Computed values

HSE06 hybrid DFT run on Zn2Te3O8 (C2/c) finished: static dielectric constant κ = 16 [experimental value: static permittivity = 16.2 (ceramic, at 4.9 GHz)]
rev-vdW-DF2 run on pyrochlore yttrium dititanate finished: orientation-averaged shear modulus G = 105 GPa, tensile modulus (isotropic) = 266 GPa, isotropic Poisson's ratio = 0.271, elastic modulus C11 = 344 GPa, elastic modulus C12 = 119 GPa, elastic modulus C13 = 119 GPa [experimental value: C11 = 329.5 GPa (single crystal, resonant ultrasound spectroscopy)]